First-principles data

Crystal & Space group & System & Method & Remark & Result & experimental value \\
\hline
B₄NiZr & Cmmm, No. 65 & - & HSE12s+SOC & - & density of states within about 0.4 eV of the Fermi level 0.197 states/eV per atom & - \\
Al₃As₇Ga₄ & Imm2, No. 44 & arsenic-site sulfur (S_As) (site 4 of 7), 1 in 14 & r2SCAN & - & substitution energy 0.67 eV & - \\
CsCuSe & Cmcm & - & PBEsol & - & shear modulus (Hill average) 6.26 GPa; Young's modulus (Hill average) 16.62 GPa; Poisson's ratio (Hill average) 0.328; longitudinal speed of sound in a polycrystal 2.379 km/s; transverse speed of sound in a polycrystal 1.203 km/s & - \\
RhCoNi4Al6 & Pmm2 & - & PBEsol+DMFT & - & largest lasting moment of a d shell in the paramagnet 0.322 μB; largest instantaneous moment of a d shell 1.338 μB & - \\
Ge₃PdPt₇Si₅ & Pm, No. 6 & neutral silicon vacancy defect (Vac_Si) (site 3 of 5), 32-atom cell, from the pure elements & PBEsol & - & defect formation energy 1.49 eV & - \\
AuCs₂CuI₆ & I4/mmm, No. 139 & - & r²SCAN+D4 & - & hole mass (harmonic mean over directions) 0.529 m_e & - \\
Co₂Ni₃Pd₂ & R3m, No. 160 & - & PBEsol & - & energy of formation 0.09 eV per atom & - \\
MoS₃SeW & Pm, No. 6 & two-dimensional crystal, 1 layer & r²SCAN+rVV10 & - & calculated band gap 1.86 eV & - \\
Pd₇Rh₂ & P3̄1m, No. 162 & neutral rhodium-on-palladium antisite (Rh_Pd) (next to 6 Pd and 6 Rh), 27-atom cell & HISS & - & density of states within about 0.4 eV of the Fermi level 1.054 states/eV per atom & - \\
SiSn & P3̄m1, No. 164 & (101̄0) slab, 11.0 Å film, hydrogen-capped & PBEsol & - & ionization potential 4.46 eV & - \\
Cd₃Mg₂STe₄ & Cm, No. 8 & (010) slab, 6.7 Å film & HISS+SOC & - & electron affinity 3.26 eV & - \\
C₃Nb₂Ti₂ & C2/m, No. 12 & (001) slab, 10.5 Å film & r2SCAN & - & work function 3.40 eV & - \\
Zr3PtPd2Al3 & P-62m & - & HISS & - & density of states within about 0.2 eV of the Fermi level 0.461 states/eV per atom & - \\
Ca₂Ga₃SiZn₄ & P4̄m2, No. 115 & zinc-site indium (In_Zn) (site 3 of 3), 1 in 12 & LDA & - & density of states within about 0.4 eV of the Fermi level 0.306 states/eV per atom & - \\
Ir₄RuY₅ & P4/mmm, No. 123 & (101) slab, 13.3 Å film & HSE06 & - & calculated band gap 0.00 eV & - \\
Pd5Zn4Al & P4/mmm & - & r²SCAN+SOC & doubtful: it includes the strain energy of another functional's geometry & energy of formation -0.65 eV per atom & - \\
B3 aluminium antimonide & - & aluminum-site germanium (Ge_Al), 1 in 27 & r2SCAN & - & lattice constant a 6.184 Å; mean distance from the doped site to its 4 nearest neighbours 2.731 Å; change in volume per atom 0.298 % & - \\
Cu₂S₅Sr₂U & C2/m, No. 12 & - & PBEsol & - & lattice constant a 12.90 Å; lattice constant b 3.903 Å; lattice constant c 9.170 Å; density 5.629 g/cm³; mean distance to the nearest neighbour 2.456 Å; β of the conventional cell 116.5 ° & - \\
HfGa2 & Cmmm & (100) surface, 7.9 Å film & PBEsol & - & density of states within about 0.2 eV of the Fermi level 0.573 states/eV per atom & - \\
Mg2Cd2S3Se & P3m1 & Cl substituting for S (site 2 of 3), 1 in 12 & HSE06 & doubtful: it includes the strain energy of another functional's geometry & substitution energy 1.51 eV & - \\
NbReS₄ & P1̄, No. 2 & - & LDA & - & calculated band gap 0.00 eV & NbReS4 (alloy, P-6m2): optical gap = 1.03 eV (1 layer, FTIR absorption onset) \\
tetragonal YOCl & P4/nmm & (100) surface, 7.7 Å film & PBEsol & - & calculated smallest direct gap 4.737 eV & - \\
Ba₂CrFO₃ & P4/nmm, No. 129 & (100) slab, 7.9 Å film & r2SCAN & - & net moment 0.43 μB per atom & - \\
FeGeHf & P4/nmm, No. 129 & (001) slab, 12.4 Å film & PBEsol & - & mean distance to the nearest neighbour 2.492 Å; distance between the film's outermost nuclei 9.709 Å; shortest distance between two atoms 2.412 Å & - \\